Calculated properties

Measurements on SeZn (zinc blende, F-43m) find a highest zone-centre phonon of 205 cm⁻¹ (powder, 300 K, Raman scattering). r2SCAN+D4 predicts that wurtzite SeZn in P6₃mc, hexagonal (remark: without LO-TO splitting) has a highest optical phonon frequency at Γ of 218 cm^-1. vdW-DF-C09 gives Cs₂GeTe₄Zn in I4̄2m, tetragonal (remark: without LO-TO splitting) a highest optical phonon frequency at Γ of 227 cm^-1. PET-OMat-S (machine-learned potential) gives AsGaIn₂N₂ in P3m1, trigonal (fixed In₂AlN₂As cell) (remark: without LO-TO splitting) a highest optical phonon frequency at Γ of 590 cm^-1. r2SCAN gives AuPtRuV in Pmmm, orthorhombic (biaxial ε∥ = +3%, (100) plane) (remark: doubtful; without LO-TO splitting) a highest optical phonon frequency at Γ of 199 cm^-1. HSE12 predicts that MgOSc₃ in Pm3̄m, cubic (strained +3% in shear between [110] and [001]) (remark: without LO-TO splitting) has a highest optical phonon frequency at Γ of 412 cm^-1. HISS gives CrHfN in P4/nmm, tetragonal (remark: without LO-TO splitting) a highest optical phonon frequency at Γ of 599 cm^-1. r2SCAN gives Na2ZnHfSeS3 in Cm (remark: without LO-TO splitting) a highest optical phonon frequency at Γ of 362 cm^-1. r2SCAN+rVV10 gives B₂H₂O₃Sn in P31m, trigonal (fixed SnB₂O₃F₂ cell) (remark: without LO-TO splitting) a highest optical phonon frequency at Γ of 2316 cm^-1. BEEF-vdW predicts that As₂Cr in P6̄m2, hexagonal (remark: without LO-TO splitting) has a highest optical phonon frequency at Γ of 324 cm^-1. PBEsol predicts that In4N2PSb in P3m1 (remark: without LO-TO splitting) has a highest optical phonon frequency at Γ of 484 cm^-1. MACE-MPA-0 (machine-learned potential) gives Al₂VW₃ in P4/mmm, tetragonal (remark: without LO-TO splitting) a highest optical phonon frequency at Γ of 317 cm^-1. r2SCAN predicts that Bi₂CaIn₄ in C2/m, monoclinic (remark: without LO-TO splitting) has a highest optical phonon frequency at Γ of 169 cm^-1. r2SCAN+D3(BJ) predicts that BaSrCdB2O6 in Cm (remark: without LO-TO splitting) has a highest optical phonon frequency at Γ of 1256 cm^-1. PET-OMAD-S (machine-learned potential) predicts that AsGa₂Lu₂P₂Sb in P2, monoclinic (remark: without LO-TO splitting) has a highest optical phonon frequency at Γ of 354 cm^-1. PBEsol predicts that BaGa₄Sr in F4̄3m, cubic (remark: without LO-TO splitting) has a highest optical phonon frequency at Γ of 173 cm^-1. MACE-MPA-0 (machine-learned potential) gives Ge₂PtZr in P4/nmm, tetragonal (remark: without LO-TO splitting) a highest optical phonon frequency at Γ of 218 cm^-1.